First-principles data

Compound	Space group	Case	Theory	Remark	Result	experiment
YPtAuCd	F-43m, cubic	(110)-oriented surface	r2SCAN+rVV10	-	vacuum work function 3.94 eV	-
Ti5B8N	R-3m, rhombohedral	compare: mixture	RPBE	-	DFT-RPBE band gap energy Eg 0.00 eV	-
Zr3Mn3GaSn4	P63/mmc	-	DFT (r2SCAN)	the magnetic order is undecided	magnetic moment per atom 0.93 Bohr magnetons per atom	-
FeIr8	I4/mmm, tetragonal	-	r2SCAN+DMFT at 600 K with a fixed double counting, paramagnetic	-	band gap of the paramagnetic state from DMFT 0.0 eV; ratio of the DMFT effective mass to the band mass 1.22; Sommerfeld coefficient γ per formula unit from DMFT 22.6 mJ/(mol K²); largest single-axis instantaneous local moment from dynamical mean-field theory 1.99 μB; maximum persistent local moment μ_loc (one Cartesian component, paramagnetic DMFT) 0.72 μB	-
MgZnBeS3	Cc, monoclinic	-	r2SCAN+rVV10	-	enthalpy of formation -1.26 eV atom⁻¹	-
Na3AgPd2Te4	Cm, monoclinic	-	DFT (r2SCAN)	-	magnetic moment per atom 0.00 Bohr magnetons per atom	-
Li2V3AlC28S8	R-3, rhombohedral	double counting: fixed, bands: pbesol, kelvin: 600	PBEsol+DMFT at 600 K with a fixed double counting	-	magnetic-ion share of the DMFT DOS at the gap edge where that share is smaller (0 if gapless or if a wide band sets the gap) 0.00 %	-
Ge2TaSe4	C2/m	-	r2SCAN+rVV10	-	D_calc 6.67 g cm⁻³; energy relative to competing phases 29 meV per atom; cohesive energy per atom 4.41 eV atom⁻¹; electronic DOS g(EF) 0.24 per eV per atom	-
TiN2O6	P21	-	r2SCAN+U+rVV10	-	D_calc 2.65 g cm⁻³; energy relative to competing phases 157 meV per atom	-
Ga2V3S6	R32	-	rev-vdW-DF2	-	enthalpy of formation -0.87 eV atom⁻¹	-
Co5Ni2In11	C2	-	DFT (r2SCAN)	-	shear modulus G 35 GPa; Young's modulus 94 GPa	-
terbium orthoferrite	R3c, rhombohedral	-	DFT (r2SCAN)	-	volume per atom 11.6 Å³ per atom	TbFeO3 (Pnma): volume 11.39 Å³/atom (diffraction)
Co2Sn2Ge	P6/mmm	-	DFT (r2SCAN)	-	volume per atom 18.9 Å³ per atom	-
L12 MnPd3	Pm-3m, cubic	-	DFT (r2SCAN)	the magnetic order is undecided	magnetic moment per atom 0.00 Bohr magnetons per atom	-
Pd5Ag2Si3	Cmc21, orthorhombic	non-spin-polarized	DFT (r2SCAN)	-	volume per atom 15.2 Å³ per atom	-
yttrium orthochromite	Pnma, orthorhombic	-	r2SCAN+U	-	enthalpy of formation -3.23 eV atom⁻¹	-
InMoO3	R-3	-	r2SCAN+U	-	enthalpy of formation -1.91 eV atom⁻¹	-
dimanganese arsenide	P4/nmm, tetragonal	-	r2SCAN+rVV10	-	volume per atom 15.1 Å³ per atom	volume 14.86 Å³/atom (diffraction)
Mg2Cr2S5	C2/m, monoclinic	-	r2SCAN+rVV10	the magnetic order is undecided	max. atomic moment 2.79 μB; magnetisation μ0M 0.37 T; lowest energy among non-FM spin configurations, referenced to FM 0.0 meV per magnetic atom	-
CuNiGeO4	Imma, orthorhombic	-	r2SCAN+U	with a gain too small to trust	turn angle per unit length of the magnetic spiral 354 ° per nm; spin-spiral period 10 Å; deviation from collinearity of the nearest mutually rotated spins in the spin spiral 72 degrees	-
MgNiAs	Pnma, orthorhombic	(112)-oriented surface, non-spin-polarized	DFT (r2SCAN)	-	vacuum work function 4.17 eV	-
MnTi2F9	P-3m1	-	DFT (r2SCAN)	the magnetic order is undecided	magnetic moment per atom 0.50 Bohr magnetons per atom	-
Sc2Mn3Fe	P63/mmc, hexagonal	-	DFT (PBEsol)	-	D_calc 6.48 g cm⁻³; energy relative to competing phases -10 meV per atom; electronic DOS g(EF) 0.84 per eV per atom	-
YIn3N4	P3m1, trigonal	-	DFT (r2SCAN)	-	magnetic moment per atom 0.00 Bohr magnetons per atom	-
Cu3BeTe4	I-42m, tetragonal	(114)-oriented surface	r2SCAN+rVV10	-	specific surface energy 0.56 J m⁻²	-
GdBi3O6	Ia-3	-	r2SCAN+rVV10	-	volume per atom 16.6 Å³ per atom	-
CsCl-type TiBe	-	(211)-oriented surface	DFT (r2SCAN)	-	specific surface energy 2.75 J m⁻²	-
magnesium telluride	P-3m1, trigonal	(01-12)-oriented surface	r2SCAN+rVV10	perhaps lowered by a distortion	specific surface energy 0.06 J m⁻²	-
BaMn2N2	Pnma, orthorhombic	-	DFT (r2SCAN)	-	magnetic moment per atom 0.00 Bohr magnetons per atom	-
MnCoAl2	P4/mmm, tetragonal	-	DFT (r2SCAN)	-	spin-spiral energy gain over the lowest collinear state 0.0 meV per magnetic atom; turn angle per unit length of the magnetic spiral 0 ° per nm; deviation from collinearity of the nearest mutually rotated spins in the spin spiral 0.00 degrees; portion of the energy cost of twisting the magnetic order offset by frustrated couplings 15 %	-
AgCoF5	C2/c, monoclinic	-	r2SCAN+U	-	enthalpy of formation -1.79 eV atom⁻¹	-
Ru2Be17	R-3m, rhombohedral	-	DFT (r2SCAN)	-	enthalpy of formation -0.20 eV atom⁻¹	-